DFT results

rev-vdW-DF2 predicts that a neutral vacancy on the Zr sublattice in B2 OsZr (32-atom supercell) has an average DOS within approximately ±0.4 eV of the Fermi level of 0.323 states/eV per atom.
r2SCAN+rVV10 predicts that a neutral vacancy on the Ge sublattice (site 2 of 2) in Ge2BiSbTe5 (R3m, #160) (36-atom host supercell, chemical potentials taken from the elemental phases) has a formation energy E_f of 0.40 eV.
DFT (LDA) predicts that a neutral vacancy on the Pt sublattice in Ru-Pt compound RuPt (P-6m2, #187) (36-atom supercell, Pt-rich conditions) (remark: doubtful: it includes the strain energy of another functional's geometry) has a formation energy E_f of 2.01 eV.
DFT-PBE predicts that the (110) surface of zinc-blende SiGe (F-43m) (3.9 Å film, hydrogen-capped) (remark: doubtful: it includes the strain energy of another functional's geometry) has a surface energy referenced to the bulk and molecular H2 of 0.116 J m-2.
PBE0@PBE predicts that a (11-20) film of InN (about 7 Å thick) has an ionization potential (IP) of 6.33 eV.
DFT-PBEsol predicts that a neutral vacancy on the Si sublattice in Pd6GeSi2 (P31m, #157) (27-atom supercell) has an average DOS within approximately ±0.4 eV of the Fermi level of 0.349 states/eV per atom.
DFT-PBEsol gives a sheet of PbPTe3 an ionization potential (IP) of 5.08 eV.
PBE+D3(BJ) predicts that a sheet of BiPTa2O4S4 (Cm) (1 layer) has a cleavage energy E_cl of 0.35 J m-2.
DFT-PBE gives NbSi3C4 (P3m1) an average DOS within approximately ±0.4 eV of the Fermi level of 0.256 states/eV per atom.
DFT (LDA) gives the (100) surface plane of copper hydride CuH2 (P4_2/mnm, #136) (film thickness 8.3 Å) an E_surf of 0.23 J m-2.
PBE+D3(BJ) gives a 2D sheet of magnesium calcium zinc chloride Mg4CaZnCl12 (remark: doubtful: it includes the strain energy of another functional's geometry) a formation energy from the elements of -1.89 eV/atom.
DFT-PBEsol gives the (010) surface plane of Au-Cu-Sn compound AuCuSn2 (Imm2, #44) (film thickness 5.3 Å) an average DOS within approximately ±0.2 eV of the Fermi level of 0.622 states/eV per atom.
DFT-PBE predicts that the (010) surface plane of Ba-Sr-Bi compound BaSrBi (Imm2, #44) (film thickness 8.0 Å) has an E_surf of 0.44 J m-2.
revTPSS predicts that SrSi2 (P4132) has a formation energy from the elements of -0.44 eV/atom. In the lab, SrSi2 (I41/amd) shows a formation enthalpy of -120.9 kJ/mol, or -0.4177 eV/atom (298 K, Knudsen effusion mass spectrometry and weight loss).
DFT-PBE gives the titanium niobium oxide TiNbO4 (I-4m2, #119) a length of lattice vector a of 3.928 Å, a c lattice constant of 9.778 Å, a D_calc of 4.508 g cm⁻³, a mean NN distance of 2.007 Å and a shortest interatomic contact of 2.006 Å.
DFT-PBEsol gives the (11-20) surface plane of scandium gallium nitride ScGaN2 (P3m1, #156) (film thickness 10.1 Å) an electron affinity (EA) of 2.45 eV.